Calculations on TiSiS [I4/mmm] with isotropic Eliashberg theory in PBEsol yield an isotropic Eliashberg Tc of 0.0 K.
Calculations on a (111) slab of Cu3Au-type Pt3Pb with BEEF-vdW, on RPBE's structures yield an E_ads(H) from BEEF-vdW of -0.39 eV.
Calculations on La2NiFeO6 [C2/m] with DFT-r2SCAN yield a ρ of 6.94 g/cc, an energy above the lowest-energy combination of other phases of 7 meV per atom and an E_coh of 6.06 eV/atom.
Calculations on beta-gallium(III) oxide with r2SCAN+rVV10 yield an average volume per atom of 10.4 Å³ per atom. In experiments on it, the volume is 10.44 Å³/atom (273 K, diffraction).
With r2SCAN+rVV10, we obtain for SbAsS3 [C2] an average volume per atom of 25.2 Å³ per atom.
With anisotropic Eliashberg theory in PBEsol, we obtain for Nb2MoOs [Fm-3m] an anisotropic Eliashberg Tc of 0.0 K.
Calculations on HfBF [P-3m1] with r2SCAN+rVV10 yield a magnetization M of 0.00 Bohr magnetons per atom.
With r2SCAN, from the optical spectrum, we obtain for Li3Sn [Fm-3m] a free-carrier plasma frequency ωp of 5.86 eV.
With mBJ, we obtain for Hg2GaTe3I [P1] a theoretical Eg^dir − Eg (mBJ) of 0.00 eV.
Calculations on Ba3SrNb2O9 [P6_3/mmc] with r2SCAN+rVV10 yield an average volume per atom of 16.4 Å³ per atom. Experiment gives it a volume of 16.33 Å³/atom (diffraction).
With r2SCAN+rVV10, we obtain for KSeCN [R3m] an average volume per atom of 23.8 Å³ per atom.
Calculations on InTaSe2 [P-6m2] with DFT-r2SCAN yield a ρ of 8.15 g/cc, an energy above the lowest-energy combination of other phases of 32 meV per atom, an E_coh of 4.57 eV/atom and a density of states at the Fermi level of 0.49 per eV per atom.
Calculations on PtHf2Se4S2 [P-3m1] with r2SCAN+D4 yield an average volume per atom of 23.6 Å³ per atom.
Calculations on PdInSb [F-43m] with r2SCAN+rVV10 yield a ρ of 8.52 g/cc, an E_coh of 3.69 eV/atom and a density of states at the Fermi level of 0.315 per eV per atom.
Calculations on KTl(SeH)2 [I4/m] with DFT-r2SCAN yield an electron DOS mass of 0.27 m_e, an electron effective mass in the lightest direction of 0.27 m_e, a m*e along the heaviest axis of 0.29 m_e, a vertical energy gap from the conduction band edge to the next band up of 0.71 eV, a hole DOS mass of 0.87 m_e and an effective hole mass mh* along the direction of smallest mass of 0.72 m_e.
Calculations on Nb2C (niobium subcarbide) [P-3m1] with DFT-PBEsol yield a phonon-limited resistivity along the most conductive direction at 300 K of 34.15 μΩ cm, a ratio of the largest to the smallest principal resistivity of 1.05, an electron-phonon resistivity at 77 K in the Ziman approximation of 4.39 μΩ cm, a phonon-limited TCR at 300 K of 0.40 % per K, a Drude transport lifetime τtr at T = 300 K of 13.3 fs and a Drude plasma frequency ωp from PBEsol of 3.23 eV.
With DFT-r2SCAN, we obtain for LuNiIrB [P1] a root-mean-square band velocity at EF of 2.25 10⁵ m/s.
With DFT-r2SCAN, we obtain for RuSb [Pnma] an intrinsic resistivity at 300 K of 53.0 μΩ cm.
With DFT-HSE06, we obtain for RbHSe (rubidium hydrogen selenide) [P2_1/m] a theoretical band gap of 3.64 eV.
Calculations on CaZnNCl [P63mc] with DFT-r2SCAN yield a ρ of 3.86 g/cc, an energy above the lowest-energy combination of other phases of 150 meV per atom and an E_coh of 3.63 eV/atom.
With DFT-r2SCAN, we obtain for RbSrRh4As4 [Cmmm] a magnetization M of 0.00 Bohr magnetons per atom.
Calculations on NaCaIrH6 [F-43m] with at 0 K, r2SCAN yield a maximum clamped Pockels coefficient r^S of 3.80 pm/V, a maximum n³r (clamped) of 26.6 pm/V and a clamped n³r/ε in the optimal direction (ε parallel to the applied field) of 3.26 pm/V.
Calculations on Ba2SiAs4 [I-42d] with G0W0 from r2SCAN yield a smallest direct quasiparticle gap from G0W0 on top of r2SCAN of 1.45 eV and a lowest direct bandgap relative to the fundamental bandgap (one-shot GW from r2SCAN) of 0.06 eV.
With r2SCAN+rVV10, we obtain for TlAg2InTe4 [I-42m] a formation energy of -0.21 eV/atom.